Calculated properties

1. NaPt2AlO6 in P63/mcm: r2SCAN calculated least direct gap 2.76 eV
2. LiLuO2 in Pmmn, #59: PBE0 calculated least direct gap 6.64 eV, density 7.48 g/cm³, energy above competing phases 44 meV/atom
3. NaOCN in Fdd2: PBE calculated least direct gap 4.50 eV
4. Cs2NiSbAs in Ama2, #40: HSE06 calculated least direct gap 1.65 eV
5. YHfO2N in Cm, #8: HSE06 calculated least direct gap 4.46 eV
6. GdBO2F2 in Cmcm, #63: PBE calculated least direct gap 2.88 eV
7. Li3CaCuN2 in Imma, #74: HSE06 calculated least direct gap 1.37 eV, density 2.84 g/cm³, energy above competing phases 26 meV/atom
8. LiOsWO6 in P321, #150: r2SCAN calculated least direct gap 0.70 eV
9. Rb2AgInCl6 double perovskite: HSEsol calculated least direct gap 2.29 eV, density 3.67 g/cm³, energy above competing phases -6 meV/atom
10. LaBiO2Te in I4mm, #107: HSE06 calculated least direct gap 1.85 eV
11. Tl2Fe3S4 in Ibam, #72: r2SCAN calculated least direct gap 0.64 eV
12. trichloroisocyanuric acid in P1, #1: r2SCAN+D4 calculated least direct gap 3.70 eV
13. Li2BaCl4 in I-42m: r2SCAN+rVV10 calculated least direct gap 5.16 eV
14. sodium aluminate in Pna2_1, #33: PBEsol calculated least direct gap 3.90 eV
15. Ba2OS in R-3m, #166: HSE06 calculated least direct gap 3.17 eV
16. germanium tetrachloride in P2_1/c, #14: HSEsol calculated least direct gap 5.89 eV, density 2.02 g/cm³, energy above competing phases -331 meV/atom
17. Ca2AgBiS4 in Fmmm, #69: HSE06 calculated least direct gap 1.94 eV
18. AgCuO2 in C2/m, #12: HSE06 calculated least direct gap 1.19 eV
19. KNbSe2 in P6_3/mmc, #194: PBE calculated least direct gap 1.11 eV
20. MgP2O6 in C2: r2SCAN calculated least direct gap 6.44 eV
21. Rb3As7 in Cc, #9: HSE06 calculated least direct gap 2.28 eV
22. (N2H4)(As4S4) in C2, #5: r2SCAN+D4 calculated least direct gap 2.52 eV
23. LaZnNTe in P6_3mc, #186: HSE06 calculated least direct gap 3.03 eV
24. BaYAlSe4 in P21: HSE06 calculated least direct gap 2.73 eV
25. tungsten(VI) dichloride dioxide in Pmc2_1, #26: HSE06 calculated least direct gap 3.32 eV; vs observed: WO2Cl2 (Cc): band gap = 2.8 eV (UV-vis diffuse reflectance)
26. CeCuSe2 in P2_1/c, #14: r2SCAN calculated least direct gap 0.63 eV
27. Ca2Bi2TeCl5 in R3m, #160: r2SCAN+rVV10 calculated least direct gap 0.30 eV
28. LaOsTcO6 in P312, #149: r2SCAN+rVV10 calculated least direct gap 1.35 eV
29. RbLiMnO2 in Amm2, #38: PBEsol calculated least direct gap 0.85 eV
30. SbICl8 in Cm: HSE06 calculated least direct gap 2.69 eV
31. RbTiCl3 in P6_3/mmc, #194: r2SCAN+rVV10 calculated least direct gap 0.73 eV
32. HP-bismuth(III) oxide: PBE calculated least direct gap 1.64 eV; vs observed: Bi2O3 (β, tetragonal, P-421c): band gap = 2.58 eV